Mg3HfPt4 in Pmma by r2SCAN meta-GGA → incompressibility 153 GPa
tetragonal MgZrTi2 in No. 99 by r2SCAN meta-GGA → incompressibility 79 GPa
monoclinic CH4Co2O7P2 in No. 15 by r2SCAN+rVV10 → incompressibility 81 GPa
triclinic SrLaMnTiO6 in No. 1 by r2SCAN+U → incompressibility 163 GPa
triclinic C11H11CaNO7 in No. 2 by r2SCAN+rVV10 → incompressibility 20 GPa
hexagonal KGe3TaO9 in No. 188 by r2SCAN meta-GGA → incompressibility 70 GPa
1:2 ordered perovskite barium cobalt tantalate by r2SCAN+U → incompressibility 152 GPa
Sc3Hf4ZrN8 in R-3m by r2SCAN meta-GGA → incompressibility 251 GPa
orthorhombic SrZnZr2N4 in No. 63 by r2SCAN meta-GGA → incompressibility 166 GPa
hexagonal Ni3Cu3Zn2B in No. 189 by r2SCAN meta-GGA → incompressibility 167 GPa
cubic Ru2ZrGa in No. 225 by r2SCAN meta-GGA → incompressibility 205 GPa
rhombohedral Sc4Ir2Zn in No. 166 by r2SCAN meta-GGA → incompressibility 118 GPa
triclinic copper(II) hexafluorotitanate (CuTiF6) in No. 2 by r2SCAN meta-GGA → incompressibility 24 GPa
Zn2NiMn3O8 in C2/m by r2SCAN+U → incompressibility 180 GPa
hexagonal Cs2W3O9(TeO3) in No. 173 by r2SCAN meta-GGA → incompressibility 57 GPa
monoclinic Mg2Ag3Zn4 in No. 12 by r2SCAN meta-GGA → incompressibility 82 GPa
orthorhombic Sr3Zn2Sn2 in No. 71 by r2SCAN meta-GGA → incompressibility 38 GPa
hexagonal ZrCo3Si2 in No. 191 by r2SCAN meta-GGA → incompressibility 220 GPa
eta-carbide-type Mo3Fe3N by r2SCAN meta-GGA → incompressibility 227 GPa
tetragonal CaLaCo4B4 in No. 123 by r2SCAN meta-GGA → incompressibility 124 GPa
SC16 gallium monoarsenide in No. 205 by r2SCAN meta-GGA → incompressibility 68 GPa; vs measured: GaAs (cubic, F-43m): bulk modulus 75 GPa
tetragonal V2Ir9Zn in No. 123 by r2SCAN meta-GGA → incompressibility 323 GPa
hexagonal ruthenium tribromide (RuBr3) in No. 193 by r2SCAN+rVV10 → incompressibility 20 GPa; vs measured: RuBr3 (alpha, rhombohedral honeycomb layered, R-3): bulk modulus 19.8 GPa (300 K, high-pressure synchrotron powder XRD)
hexagonal ZrMoP in No. 189 by r2SCAN meta-GGA → incompressibility 206 GPa
tetragonal Zr2TiPd4Sb4 in No. 121 by r2SCAN meta-GGA → incompressibility 113 GPa
monoclinic NiAu2Sn4 in No. 12 by r2SCAN meta-GGA → incompressibility 84 GPa
YCo2As2 in I4/mmm by r2SCAN meta-GGA → incompressibility 131 GPa
monoclinic Nb2V3Si4 in No. 14 by r2SCAN meta-GGA → incompressibility 199 GPa
brownmillerite barium indium oxide by r2SCAN meta-GGA → incompressibility 103 GPa
orthorhombic Ti5Ga2As in No. 38 by r2SCAN meta-GGA → incompressibility 134 GPa
triclinic C7H8ClCuN3O2 in No. 2 by r2SCAN+rVV10 → incompressibility 21 GPa
orthorhombic Sr2PtSi3 in No. 69 by r2SCAN meta-GGA → incompressibility 74 GPa